When TiPt₂S₃Se₃ (#156) ((0001) in-plane biaxial strain of -3%) is calculated with r2SCAN+D3(BJ), the wavenumber of the lowest-lying optical phonon at the Brillouin zone centre (negative if imaginary) is 17.61 cm-1.

We ran optB88-vdW on VIr₃ (#194) (remark: doubtful) and found that its D(E) averaged from about 0.2 eV below to about 0.2 eV above E_F is 0.420 states/eV per atom.

When Ga2Al2BAs5 (R3m) is calculated with r2SCAN50, the calculated direct gap E_g,dir is 3.082 eV.

When LaTi₂AlC (#123) is calculated with HSE06 hybrid DFT, the bulk modulus B is 107 GPa.

We ran HSE12 on Ca2LaTaO6 (C2/m) and found that its calculated E_gap is 5.4 eV.

When Zr2AgCd (P4/mmm) is calculated with r2SCAN+SOC, the D(E) averaged from about 0.2 eV below to about 0.2 eV above E_F is 1.014 states/eV per atom and the mean magnitude of the group velocity on the Fermi surface is 3.995 10⁵ m/s.

We ran r2SCAN meta-GGA on CsNa₂H₃ (#71) and found that its ΔE_f is -0.3 eV/atom.

When Eu2NiPdZn2Al4 (Amm2) is calculated with HSE06 hybrid DFT, the average volume per atom is 20 Å^3/atom.

We ran HISS on CaAg₂ (#74) and found that its wavenumber of the lowest-lying optical phonon at the Brillouin zone centre (negative if imaginary) is 54.39 cm-1.

We ran PET-MAD-S 1.6 (machine-learned potential) on 3C-GeC and found that its average κ_L at 300 K is 260.8 W/mK and its average κ_L at 300 K (isotopically pure) is 1060 W/mK.

When Ca₂Cu₃Si (#166) is calculated with MS2, the average volume per atom is 17 Å^3/atom.

Experimentally, MoRh3 (P63/mmc) has a volume of 14.02 Å³/atom (diffraction). When D019 MoRh₃ is calculated with SevenNet-0 (machine-learned potential), the average volume per atom is 14 Å^3/atom.